Simulation summary

CdNi2Si [#194] | vdW-DF-cx | density of states within about 0.2 eV of the Fermi level: 0.485 states/eV per atom
Bi2Sb4Se2Te7 [#12], +1.6% axial strain in the [010] direction | PET-MAD-S 1.6+D3(BJ) (machine-learned potential) | volume: 32.5 Å³/atom
LuGaO3 [P3m1], -3.6% biaxial strain in the (0001) plane | RPBE+D3 | calculated band gap: 0.99 eV
KAuO2 [Cmcm], +2% uniaxial strain along [001], other dimensions held | PBE+D3 (remark: doubtful: the k-points may have missed a band edge, or a crossing of bands) | mean electron mass: 1.20 m_e
LaZnGa [#187] | SevenNet-0 (machine-learned potential) | elastic constant C44: 11.57 GPa | Poisson's ratio (Hill average): 0.407 | longitudinal speed of sound in a polycrystal: 3.205 km/s | transverse speed of sound in a polycrystal: 1.267 km/s | elastic Debye temperature: 149.3 K
Ti6Fe7Cd16 [#225] | DFT (PBE) | volume: 18.5 Å³/atom
Mo2Ni [Fm-3m] | DFT (PBEsol) | density: 9.058 g/cm³ | mean distance to the nearest neighbour: 2.462 Å | lattice constant a: 5.685 Å | mean distance from the Ni site to its 8 nearest neighbours: 2.462 Å
MgZnSe2 [P3m1] | LDA (VWN) | mean electron mass: 0.12 m_e
LiC6 [#191], (0001) in-plane biaxial strain of +3%, no out-of-plane cell relaxation | DFT (PBEsol) | mean distance to the nearest neighbour: 1.602 Å | shortest distance from Li to its first shell of neighbours: 2.353 Å | longest distance from Li to its first shell of neighbours: 2.353 Å
Fe2PCl, two-dimensional structure, uniaxial ε = +0.5% along the shortest lattice translation | PET-OMat-S (machine-learned potential) | energy relative to the unstrained cell: 0.016 meV/atom | uniaxial stress, positive in tension: 0.057 N/m
La5YO9 [#146] | MACE-MPA-0 (machine-learned potential) | shear modulus (Hill average): 29.93 GPa | Young's modulus (Hill average): 82.34 GPa | elastic constant C11: 186.5 GPa | elastic constant C12: 117.1 GPa | elastic constant C13: 73.93 GPa | elastic constant C33: 129.0 GPa
alpha-Zn3P2 [#137] | DFT (PBEsol) | volume: 17.9 Å³/atom; vs measured: volume = 18.59 Å³/atom (diffraction)
CaGaGeH [P3m1], +2% biaxial strain in the (0001) plane | DFT-LDA | volume: 16.9 Å³/atom; vs measured: unstrained CaGaGeH (P3m1): volume = 17.90 Å³/atom (diffraction)
Ti3MoSi3Ge [#6], (001)-plane biaxial strain: +1% | DFT (PBEsol) | longest distance from Ti to its first shell of neighbours: 2.969 Å | strain normal to the (001) plane: -0.864 %
In2PAs [#115], (110)-plane biaxial strain: +1.6% | DFT (PBEsol) | strain normal to the (110) plane: -1.773 %
rock-salt BaO [Fm-3m] | DFT (PBE) | static permittivity: 114.4; vs measured: static permittivity = 34 (at 248 and 333 K, 600 MHz)
Li2Ga [P63/mmc] | DFT (PBE) | density: 2.869 g/cm³ | lattice constant a: 4.536 Å | lattice constant c: 5.433 Å
FeB-type TiSi [#62] | DFT (PBEsol) | elastic Debye temperature: 667.1 K
FePd2PtNi4 [P4mm], +0.75% uniaxial strain along [001] | r2SCAN meta-GGA | density of states within about 0.2 eV of the Fermi level: 0.964 states/eV per atom | spin polarisation near the Fermi level: -68.00 % | largest spin moment on one atom: 3.255 μB | energy relative to the unstrained cell: 0.333 meV/atom | uniaxial stress, positive in tension: 1.075 GPa
Hf3TiO8 [#115] | r2SCAN meta-GGA (remark: doubtful: it includes the strain energy of another functional's geometry) | energy of formation: -3.68 eV/atom
PtSe2, sheet | r2SCAN meta-GGA | ionization energy: 5.95 eV
Fe2Co3Ni3 [P-4m2], -0.8% biaxial strain in the (001) plane | DFT (PBEsol) | strain normal to the (001) plane: 0.999 %
MgFe2O4 [#141], -1.6% axial strain in the [100] direction | DFT (PBEsol) | largest spin moment on one atom: 3.706 μB | energy relative to the unstrained cell: 1.461 meV/atom | uniaxial stress, positive in tension: -2.401 GPa; vs measured: MgFe2O4 (spinel, Fd-3m): ordered moment = 3.89 μB (for Fe, Fe3+ on tetrahedral A site, 14 mol% Mg on A sites, neutron diffraction)
Ba2ScTaO6 [#123] | DFT (PBEsol) (remark: doubtful) | mean electronic relative permittivity: 5.165 | long-wavelength refractive index (mean over directions): 2.273
Sn5Ge3 [#215], (001)-plane biaxial strain: +1.2% | GFN1-xTB (tight binding) | volume: 29.8 Å³/atom
MgCdZnS3 [P3m1] | DFT (PBEsol) | energy of formation: -0.84 eV/atom
In2AlPSb2 [P3m1] | PBEsol+D3(BJ) | volume: 28.7 Å³/atom
ScAl3O6 [#146] | MACE-MPA-0+D3(BJ) (machine-learned potential) | energy of formation: -3.34 eV/atom
InGa3S4 [P3m1], on the lattice of InGa3Se4 | DFT-LDA | calculated band gap: 0.58 eV
Ti [#229] | DFT (PBEsol) | density: 4.808 g/cm³ | mean distance to the nearest neighbour: 2.780 Å | lattice constant a: 3.210 Å | mean distance from the Ti site to its 8 nearest neighbours: 2.780 Å; vs measured: density = 4.4 g/cm³ (β, bcc, high-temperature phase), a = 3.32 Å (BCC, above 882 C)
InSbSe3, two-dimensional structure, at the lattice parameters of BiSbSe3 | HSE06 hybrid DFT | calculated smallest direct gap: 1.638 eV
TaPtS4 [#10], under 2 GPa | PBE+D3(BJ) | density of states within about 0.2 eV of the Fermi level: 0.584 states/eV per atom